{"formula": "LaAlTeO6", "sg": "P-31c", "xc": "r²SCAN", "net magnetization [μB/atom]": 0.00}
{"formula": "CaHfO3 (calcium hafnium oxide)", "sg": "R-3", "xc": "LDA", "net magnetization [μB/atom]": 0.00}
{"formula": "CoNi7Pt13Cu4Au3", "sg": "P4mm", "xc": "r²SCAN", "volumetric mass density [g/cm3]": 16.55, "formation energy with respect to competing phases [meV per atom]": 16, "energy of cohesion [eV atom⁻¹]": 5.01, "density of states at the Fermi level [per eV per atom]": 0.74}
{"formula": "Ca4ReN4", "sg": "P-1", "xc": "r²SCAN", "net magnetization [μB/atom]": 0.00}
{"formula": "Zr2NiGe2PS", "sg": "P4/nmm", "xc": "r²SCAN", "V/N [Å³ per atom]": 16.3}
{"formula": "Mg3Pt17Ga4", "sg": "P422", "xc": "r²SCAN", "volumetric mass density [g/cm3]": 16.89, "formation energy with respect to competing phases [meV per atom]": 24, "energy of cohesion [eV atom⁻¹]": 5.29, "density of states at the Fermi level [per eV per atom]": 0.57}
{"formula": "Li2Sr2AgAsTe2", "sg": "P63/mmc", "xc": "r2SCAN+rVV10", "V/N [Å³ per atom]": 26.8}
{"formula": "Pd3S2", "sg": "R32", "xc": "r²SCAN", "modulus of rigidity (G) [GPa]": 34, "Young modulus [GPa]": 93}
{"formula": "ordered CdTe0.5Se0.25S0.25", "sg": "I-42m", "xc": "r2SCAN+rVV10", "volumetric mass density [g/cm3]": 5.56, "formation energy with respect to competing phases [meV per atom]": 26, "energy of cohesion [eV atom⁻¹]": 2.62}
{"formula": "Mg4W3O12(O2)", "sg": "C2/c", "xc": "r2SCAN+U", "V/N [Å³ per atom]": 11.2}
{"formula": "Cr3Pt2N2", "sg": "P-3m1", "case": "(0001) surface, no spin", "xc": "GGA-PBEsol", "surface energy σ [J m-2]": 1.47}
{"formula": "LiFe2InGa2O8", "sg": "P2/m", "xc": "r2SCAN+U", "V/N [Å³ per atom]": 11.4}
{"formula": "MgGa2Te4", "sg": "I-4", "xc": "DD-RSH-CAM with spin-orbit coupling", "calculated DD-RSH-CAM minimum direct gap minus fundamental gap [eV]": 0.30}
{"formula": "B20 iron monogermanide", "xc": "OFR2", "maximum local moment m_max [μ_B]": 1.17, "saturation magnetization [T]": 0.50, "absolute DOS spin polarization at E_F [%]": 78, "ferromagnetic stabilization energy relative to the lowest competing magnetic order [meV per magnetic atom]": 6, "measured": "ordered moment = 1 μB (for Fe), saturation moment per atom = 0.5 μB (cubic B20)"}
{"formula": "InSnBr3", "sg": "Pnma", "xc": "r²SCAN", "V/N [Å³ per atom]": 34.6}
{"formula": "hcp elemental ruthenium", "sg": "P63/mmc", "xc": "r²SCAN", "volumetric mass density [g/cm3]": 12.44, "formation energy with respect to competing phases [meV per atom]": 1, "energy of cohesion [eV atom⁻¹]": 6.30, "density of states at the Fermi level [per eV per atom]": 0.77, "measured": "density = 12.3 g/cm³ (hexagonal, 298 K), cohesive energy = 650 kJ/mol (sublimation enthalpy)"}